{"formula": "thortveitite-type Ge2O7Sc2", "case": "-3% (100) biaxial strain", "xc": "DFT-PBEsol", "remark": "without LO-TO splitting", "top optical phonon [cm⁻¹]": 1000}
{"formula": "orthorhombic AlCu2", "sg": "Cmc21", "xc": "DFT-PBEsol", "remark": "without LO-TO splitting", "top optical phonon [cm⁻¹]": 338}
{"formula": "orthorhombic As2B4PSb", "sg": "Pmm2", "case": "-0.5% (100) biaxial strain", "xc": "DFT-PBEsol", "remark": "without LO-TO splitting", "top optical phonon [cm⁻¹]": 729}
{"formula": "α-SSn", "case": "+2% [001] uniaxial strain", "xc": "DFT-PBEsol", "remark": "doubtful: it relaxed to a cell whose proportions differ from the given one's by over 8%; without LO-TO splitting", "top optical phonon [cm⁻¹]": 276}
{"formula": "MnBi2", "sg": "Pnnm", "xc": "DFT-PBEsol", "remark": "not the ground state; without LO-TO splitting", "top optical phonon [cm⁻¹]": 220}
{"formula": "tetragonal InRu3Y4", "sg": "P4/mmm", "xc": "PET-OMat-S (machine-learned potential)", "remark": "without LO-TO splitting", "top optical phonon [cm⁻¹]": 202}
{"formula": "rhombohedral GaInP2", "sg": "R3m", "case": "same cell size and shape as InGaAs2", "xc": "DFT (r2SCAN)", "remark": "without LO-TO splitting", "top optical phonon [cm⁻¹]": 327, "measured": "unstrained GaInP2 (alloy, F-43m): highest zone-centre phonon = 372 cm⁻¹ (infrared transmission)"}
{"formula": "tetragonal AgCuS4Tl2", "sg": "I-42m", "xc": "PET-MAD-S 1.6 (machine-learned potential)", "remark": "without LO-TO splitting", "top optical phonon [cm⁻¹]": 290}
{"formula": "monoclinic Cl5F3Pd2", "sg": "Cm", "case": "-2.4% (001) biaxial strain", "xc": "DFT-PBEsol", "remark": "without LO-TO splitting", "top optical phonon [cm⁻¹]": 611}
{"formula": "orthorhombic HLiO3Y2", "sg": "Immm", "xc": "DFT-PBEsol", "remark": "without LO-TO splitting", "top optical phonon [cm⁻¹]": 1634}
{"formula": "trigonal Al3As2InN2", "sg": "P3m1", "case": "same cell size and shape as GaAl3N2As2", "xc": "DFT (r2SCAN)", "remark": "without LO-TO splitting", "top optical phonon [cm⁻¹]": 755}
{"formula": "cubic OSc3Y", "sg": "Pm-3m", "case": "at a pressure of 0.5 GPa", "xc": "DFT-PBEsol", "remark": "without LO-TO splitting", "top optical phonon [cm⁻¹]": 272}